With HSE06+BSE, we obtain for ZrO2 in Pca21 (+0.5% biaxial strain in the (010) plane) a refractive index at 589 nm with excitons of 2.344. As measured, unstrained ZrO2 (cubic, Fm-3m) has a refractive index of 2.17.
Calculations on silver tetrachloroaluminate in No. 82 with PBE0 yield a calculated smallest direct gap of 6.233 eV.
With r2SCAN+D3(BJ), we obtain for AsPO4 in Cmcm a formation energy of -1.80 eV/atom.
With DFT (r2SCAN), we obtain for Y$_3$RhIn$_2$Al$_3$ in No. 189 a volume of 21.8 Å³/atom.
With DFT (PBEsol), we obtain for CoAu$_2$In$_2$ in No. 156 a formation energy of -0.01 eV/atom.
Calculations on SrHg$_2$Al$_2$ in No. 69 with hybrid DFT (HSE06) yield a density of states within about 0.4 eV of the Fermi level of 0.336 states/eV per atom and a highest zone-centre vibration of the computed cell of 233.3 cm⁻¹.
With DFT (PBEsol), we obtain for MgYAlSn$_2$ in No. 156 a formation energy of -0.35 eV/atom.
Calculations on Li2TiF6 in P-31m with hybrid DFT (HSE06) (remark: without LO-TO splitting) yield a highest zone-center phonon frequency of 610 cm-1.
Calculations on ferroelectric sodium nitrite (P = 5 GPa) with PET-OMat-S (machine-learned potential) yield a volume of 12.0 Å³/atom. Measurements on NaNO2 (Imm2) at ambient pressure find a volume of 13.83 Å³/atom (diffraction).
With DFT (PBEsol), we obtain for PNbO$_4$ in No. 63 (remark: without LO-TO splitting) a highest zone-center phonon frequency of 1011 cm-1.
With DFT (r2SCAN), we obtain for CsScSSe in R3m a lowest optical phonon at the zone centre (negative if imaginary) of 64.60 cm⁻¹, a mean lattice thermal conductivity at 300 K of 3.183 W/(m K), a lattice thermal conductivity across the c axis at 300 K of 3.576 W/(m K), a lattice thermal conductivity along the c axis at 300 K of 2.397 W/(m K) and a mean lattice thermal conductivity at 300 K with a single isotope of each element of 3.209 W/(m K).
Calculations on Hf4AuGaN2 in P-6m2 with PET-MAD-S 1.6 (machine-learned potential) yield a volume of 15.6 Å³/atom.